{"formula": "CrMo5Zr2N8", "sg": "P2/m", "xc": "DFT (LDA)", "density of states within about 0.4 eV of the Fermi level [states/eV per atom]": 0.452}
{"formula": "MgZnTe2", "sg": "P3m1", "xc": "DFT-PBEsol", "density [g/cm³]": 4.696, "mean distance to the nearest neighbour [Å]": 2.683, "lattice constant a [Å]": 4.401, "mean distance from the Mg site to its 4 nearest neighbours [Å]": 2.754}
{"formula": "Ti6GaPb", "sg": "P-6m2", "case": "+3% uniaxial strain along [11-20]", "xc": "DFT-PBE", "volume [Å³ per atom]": 17.7}
{"formula": "Nd2Ir2O7", "sg": "Fd-3m", "case": "+4.5% biaxial strain in the (001) plane", "xc": "SevenNet-l3i5 (machine-learned potential)", "volume [Å³ per atom]": 13.6}
{"formula": "BSb", "sg": "F-43m", "xc": "rev-vdW-DF2", "bulk modulus [GPa]": 96}
{"formula": "rhombohedral GeTe", "case": "under biaxial strain of +1.5% in the (0001) plane", "xc": "DFT-PBEsol", "computed smallest direct gap [eV]": 0.517}
{"formula": "Ge2SbGaS5", "sg": "P3m1", "xc": "DFT-PBEsol", "remark": "doubtful: the gap is so narrow that the bands may be inverted", "mean electron mass [electron masses]": 0.27}
{"formula": "D023 Al3Zr", "xc": "DFT-PBE", "bulk modulus [GPa]": 103}
{"formula": "NiO", "sg": "P42/mmc", "case": "in the unit cell of CuO", "xc": "DFT-PBEsol", "net moment [μB per atom]": 0.00}
{"formula": "tetragonal WMgSr2O6", "case": "(001) biaxial strain, ε_∥ = -3%, ε_⊥ = 0", "xc": "PBE0", "computed band gap [eV]": 5.28, "expt.": "unstrained WMgSr2O6 (I4/m): optical gap 3.6 eV (at room temperature, from the onset of optical absorption)"}
{"formula": "B1 SiC", "xc": "rev-vdW-DF2", "volume [Å³ per atom]": 8.3, "expt.": "SiC (27-layer polytype, R3m): volume 10.34 Å³/atom (diffraction)"}
{"formula": "WVN2Se2", "sg": "P4/mmm", "case": "under biaxial strain of -1.5% in the (001) plane", "xc": "PBE+D3(BJ)", "computed band gap [eV]": 0.00}
{"formula": "Ni2CoSi6", "sg": "Immm", "case": "ε_[010] = -2%, uniaxial", "xc": "DFT-r2SCAN", "volume [Å³ per atom]": 12.6}
{"formula": "SbSBr", "sg": "Pnma", "case": "under biaxial strain of +2.25% in the (001) plane", "xc": "PBE+D4", "computed band gap [eV]": 1.53, "expt.": "unstrained SbSBr (SbSI type, Pnma): band gap 2.22 eV"}
{"formula": "Al2CuTi", "sg": "Imm2", "case": "ε_[010] = +3%, uniaxial", "xc": "DFT-PBE", "lattice constant a [Å]": 2.726, "lattice constant b [Å]": 9.135, "lattice constant c [Å]": 4.914, "density [g/cm³]": 4.489, "mean distance to the nearest neighbour [Å]": 2.668, "shortest distance from Cu to its first shell of neighbours [Å]": 2.649}
{"formula": "Nb2TaCr3C6", "sg": "P-6", "xc": "DFT (LDA)", "volume [Å³ per atom]": 10.5}